MnP-type NiSi (Pnma) / LAK / lattice constant a 5.170 Å / lattice constant b 3.352 Å / lattice constant c 5.656 Å; vs measured: a = 5.175, b = 3.332, c = 5.609 Å (diffraction, on the paper's own axes)
B4O7Sr (#31) / SCAN / volume 8.3 Å³/atom; vs measured: volume = 8.37 Å³/atom (diffraction)
CdCeCsSe3 (#63) / HSEsol / energy of formation -1.61 eV/atom
monoclinic NaNiO2 / BLYP, Reuss's bound, as under hydrostatic pressure / bulk modulus 89 GPa; vs measured: bulk modulus = 119.6 GPa (monoclinic Jahn-Teller distorted layered, 290 K, high-pressure neutron powder diffraction)